Simulation summary

With r²SCAN+rVV10, we obtain for GaAuTe4 in C2/m an average volume per atom of 27 A^3/atom.
With DFT-r2SCAN, we obtain for AuNi3Y2Si4 in P-4m2 an average volume per atom of 15 A^3/atom.
With r²SCAN+rVV10, we obtain for PbCs4O3 in P2_1 an average volume per atom of 29 A^3/atom. In experiments on it, the volume is 29.84 Å³/atom (diffraction).
With DFT-r2SCAN, we obtain for Au2PtY in I-4m2 an average volume per atom of 19 A^3/atom.
With DFT-r2SCAN, we obtain for AgNa2Cs3F9 in P-3m1 an average volume per atom of 18 A^3/atom.
With r²SCAN+rVV10, we obtain for ScLa2Cs3Se6 in C2/m an average volume per atom of 33 A^3/atom.
Calculations on Cd3PdY3Ge2 in P-62m with DFT-r2SCAN yield an average volume per atom of 22 A^3/atom.
With r²SCAN+rVV10, we obtain for SnLa2Cl2 in P-3m1 an average volume per atom of 30 A^3/atom.
With r²SCAN+U, we obtain for monoclinic CoCsPO4 an average volume per atom of 17 A^3/atom. In experiments on it, the volume is 16.73 Å³/atom (diffraction).
With DFT-r2SCAN, we obtain for CdSiAs2 in P-4m2 an average volume per atom of 24 A^3/atom.
Calculations on Ca8Sr3Ba in Cm with DFT-r2SCAN yield an average volume per atom of 48 A^3/atom.
With DFT-r2SCAN, we obtain for Pt2RhGe3 in R-3c an average volume per atom of 17 A^3/atom.
Calculations on Ni3Fe4Si in Immm with DFT-r2SCAN yield an average volume per atom of 11 A^3/atom.
Calculations on Cs2Mg3S4 in Ibam with r²SCAN+rVV10 yield an average volume per atom of 28 A^3/atom.
Calculations on NaOsP2O8 in C2/m with DFT-r2SCAN yield an average volume per atom of 13 A^3/atom.
With DFT-r2SCAN, we obtain for Pt3Rh2Ru in P2_1/m an average volume per atom of 14 A^3/atom.
With r²SCAN+rVV10, we obtain for LuKPo2 in R-3m an average volume per atom of 36 A^3/atom.
With r²SCAN+rVV10, we obtain for Dy2SiAt2 in R-3m an average volume per atom of 33 A^3/atom.
With DFT-r2SCAN, we obtain for ScKS4 in P4/nbm an average volume per atom of 21 A^3/atom.
With DFT-r2SCAN, we obtain for Ti5Sn3P in P63/mcm an average volume per atom of 18 A^3/atom.
Calculations on Pb2CaAs2 in R-3m with r²SCAN+rVV10 yield an average volume per atom of 28 A^3/atom.
Calculations on Pu3UBa4O12 in P-1 with r²SCAN+U yield an average volume per atom of 17 A^3/atom.
Calculations on W5Nb3 in Im-3m with DFT-r2SCAN yield an average volume per atom of 17 A^3/atom.
Calculations on AlGa3Cu4La2 in P-4m2 with DFT-r2SCAN yield an average volume per atom of 18 A^3/atom.